TaWC2 (C2/m) was studied in DFT-LDA, where its density of states within about 0.4 eV of the Fermi level equals 0.391 states/eV per atom. CuLi2O2 (Imm2, No. 44) was studied in DFT-LDA (remark: doubtful), where its density of states within about 0.4 eV of the Fermi level equals 0.486 states/eV per atom and its largest spin moment on one atom equals 0.504 μB. Experiment gives CuLi2O2 (orthorhombic Immm) an ordered moment of 0.96 μB (for Cu, powder neutron diffraction). Within r2SCAN meta-GGA, IrNi3Si8 (P4/mmm) is found to have a density of states within about 0.4 eV of the Fermi level of 0.180 states/eV per atom. Within PW91, quadruple perovskite CaMn3O12V4 is found to have a density of states within about 0.4 eV of the Fermi level of 0.423 states/eV per atom, a spin polarisation near the Fermi level of 79.58 % and a largest spin moment on one atom of 3.866 μB. MoSe4Sn (P21/m, No. 11) (+3% shear, axes [010] and [100]) was studied in PBE+D3(BJ), where its density of states within about 0.4 eV of the Fermi level equals 0.355 states/eV per atom, its energy relative to the unstrained cell equals 2.664 meV/atom and its shear stress equals 1.219 GPa. Within GGA-PBEsol, HfO8RuTi2 (C2/m, No. 12) (lattice fixed to that of HfZrTi2O8) is found to have a density of states within about 0.4 eV of the Fermi level of 0.299 states/eV per atom, a spin polarisation near the Fermi level of -67.48 % and a largest spin moment on one atom of 1.376 μB. Within r2SCAN meta-GGA, C36 Co2Ta (P63/mmc, No. 194) is found to have a density of states within about 0.4 eV of the Fermi level of 1.228 states/eV per atom, a spin polarisation near the Fermi level of -10.12 % and a largest spin moment on one atom of 1.456 μB. Within MS2, YAg2Al3 (P6/mmm) (on the lattice of YNi2Al3) is found to have a density of states within about 0.4 eV of the Fermi level of 0.353 states/eV per atom. δ-MoN (P63mc, No. 186) (under biaxial strain of -1.5% in the (0001) plane) was studied in GGA-PBEsol, where its density of states within about 0.4 eV of the Fermi level equals 0.422 states/eV per atom, its energy relative to the unstrained cell equals 10.12 meV/atom and its mean in-plane stress, positive in tension equals -10.25 GPa. Se8TaZr3 (P2/m, No. 10) was studied in SCAN (remark: doubtful: the average over energy may be far from the value at the Fermi level itself, and can even change the other way), where its density of states within about 0.4 eV of the Fermi level equals 0.266 states/eV per atom. Within DFT-LDA, NbMoSe2S2 (P3m1) (P3m1 order with 10% unlike pairs) is found to have a density of states within about 0.4 eV of the Fermi level of 0.380 states/eV per atom and an energy relative to the P3m1 order with 40% unlike pairs of 2.998 meV/atom. Within GGA-PBEsol, Au3Be3HgMn (R3, No. 146) is found to have a density of states within about 0.4 eV of the Fermi level of 0.328 states/eV per atom and a largest spin moment on one atom of 3.700 μB. Hf5S6Se2Te2 (Cm, No. 8) (uniaxial strain ∥ [100]: +2%, transverse dimensions constant) was studied in optB88-vdW (remark: doubtful), where its density of states within about 0.4 eV of the Fermi level equals 0.112 states/eV per atom. C3TaTiW (C2/m, No. 12) was studied in r2SCAN meta-GGA, where its density of states within about 0.4 eV of the Fermi level equals 0.338 states/eV per atom. Si2Ta3W (C2, No. 5) (+3.6% shear, axes [001] and [010]) was studied in GGA-PBE, where its density of states within about 0.4 eV of the Fermi level equals 0.631 states/eV per atom, its energy relative to the unstrained cell equals 7.428 meV/atom and its shear stress equals 4.277 GPa. CCr2N (R-3m, No. 166) (NM calculation) was studied in GGA-PBE, where its density of states within about 0.4 eV of the Fermi level equals 1.310 states/eV per atom and its energy relative to the ferromagnetic start equals 148.5 meV per Cr atom. CdO2Sn (Pm, No. 6) (lattice fixed to that of MgSnO2) was studied in GGA-PBE, where its density of states within about 0.4 eV of the Fermi level equals 0.071 states/eV per atom. Within PBE+D3(BJ), Bi8Se3S (P3m1) is found to have a density of states within about 0.4 eV of the Fermi level of 0.438 states/eV per atom. Ti3VO8 (Immm) (+1% uniaxial strain along [010], other dimensions held) was studied in GGA-PBE (remark: doubtful), where its density of states within about 0.4 eV of the Fermi level equals 0.282 states/eV per atom and its spin polarisation near the Fermi level equals 91.16 %. Within WC, CoP3 (Im-3) (remark: doubtful) is found to have a density of states within about 0.4 eV of the Fermi level of 0.054 states/eV per atom. Cu2O4Si (I41/amd, No. 141) (under biaxial strain of +2.4% in the (001) plane) was studied in GGA-PBE, where its density of states within about 0.4 eV of the Fermi level equals 0.203 states/eV per atom, its spin polarisation near the Fermi level equals -8.38 %, its largest spin moment on one atom equals 0.590 μB and its mean in-plane stress, positive in tension equals 5.691 GPa. TiNbN2 (P4/mmm) was studied in GGA-PBEsol, where its density of states within about 0.4 eV of the Fermi level equals 0.459 states/eV per atom. Within GGA-PBE, Nb2O9Pb3Sn (P4mm, No. 99) is found to have a density of states within about 0.4 eV of the Fermi level of 0.216 states/eV per atom. La3Rh2 (R-3, No. 148) was studied in WC, where its density of states within about 0.4 eV of the Fermi level equals 0.836 states/eV per atom.